Computed values

[MACE-MPA-0+D3(BJ) (machine-learned potential)] AlInSe3 (No. 155): volume = 22.8 Å³ per atom
[r2SCAN meta-GGA] SnPb3Te4 (No. 123), +2.4% isotropic strain within the (001) plane: computed band gap = 0.69 eV
[AM05] KNaSeO4 (P-3m1): volume = 15.9 Å³ per atom
[PET-OMat-S+D3(BJ) (machine-learned potential)] HfSiC2 (No. 186): bulk modulus = 163 GPa
[HSE06 hybrid DFT] alpha-germanium(II) sulfide: computed smallest direct gap = 1.766 eV [experimental value: smallest direct gap 1.6 eV (single crystal, room-temperature absorption)]
[rev-vdW-DF2] ordered SnS0.25Se0.25Te0.5 (No. 6): computed band gap = 0.34 eV
[HSE06 hybrid DFT] ε-iron monosilicide (remark: doubtful: the step to a band edge, which was taken from another method's bands, may not hold here): computed smallest direct gap = 1.433 eV [experimental value: smallest direct gap 0.08 eV (single crystal, 4.2 K, infrared reflectivity and THz spectroscopy)]
[HSE06@PBE] zinc-blende gallium(III) antimonide (No. 216), -2.4% [001] uniaxial strain, lateral dimensions fixed (remark: doubtful: the step to a band edge, which was taken from another method's bands, may not hold here): computed band gap = 1.00 eV [experimental value: unstrained GaSb (F-43m): band gap 0.67 eV (direct)]
[SevenNet-l3i5 (machine-learned potential)] ordered CsSnCl1.5Br1.5 (No. 99), [100] axis strained uniaxially by +1.6%: energy relative to the unstrained cell = 1.181 meV/atom, uniaxial stress, positive in tension = 0.604 GPa
[DFT (PBEsol)] BiSrSbO6 (No. 149), pressurized to 5 GPa: computed smallest direct gap = 2.089 eV
[GFN1-xTB (tight binding)] 2H-Si0.5Ge0.5, -2.4% isotropic strain within the (0001) plane: volume = 22.4 Å³ per atom
[r2SCAN+D3(BJ)] Mo3TaS8 (No. 44): longest distance from Mo to its first shell of neighbours = 2.411 Å
[MACE-MPA-0 (machine-learned potential)] Cu2TiSc (No. 123), -2.4% isotropic strain within the (001) plane: volume = 15.7 Å³ per atom
[GFN1-xTB (tight binding)] ZrW3S4Se4 (No. 187) (remark: doubtful: it relaxed to a cell whose proportions differ from the given one's by over 8%): volume = 19.0 Å³ per atom
[LAK] In3AgNi (No. 156), +1% isotropic strain within the (10-10) plane: computed band gap = 0.00 eV
[rigid-ion Morse (force field)] ordered BaZr0.5Ti0.5O3 (No. 225), pressurized to 20 GPa: volume = 12.5 Å³ per atom
[Tersoff (force field)] GeSi2 (No. 74), pressurized to 4.5 GPa: volume = 19.9 Å³ per atom
[DFT (PBEsol)] GeBiSbTe4, sheet: computed smallest direct gap = 0.614 eV
[GW (G₀W₀@LDA)] rock-salt calcia (No. 225), pressurized to 12 GPa: computed smallest direct gap = 6.524 eV [experimental value: CaO (NaCl structure, Fm-3m) at ambient pressure: smallest direct gap 6.88 eV (2 K, at X)]
[GLLB-SC] CdZnS2 (P3m1), +1.5% biaxial strain in the (0001) plane: hole mass (harmonic mean over directions) = 0.517 m_e
[GFN1-xTB (tight binding)] MoSSe (P63mc) (remark: doubtful: it relaxed to a cell whose proportions differ from the given one's by over 8%): computed band gap = 1.07 eV [experimental value: MoSSe (Janus 1H monolayer, P3m1): optical gap 1.75 eV (monolayer, 77 K, photoluminescence)]
[DFT (PBEsol)] HgSnSeTe (No. 25): formation energy = -0.20 eV per atom
[RPBE] Ga7YP8 (P3m1): formation energy = -0.45 eV per atom
[MACE-MPA-0 (machine-learned potential)] ordered Ba0.5Sr0.5TaO3 (No. 123): bulk modulus = 171 GPa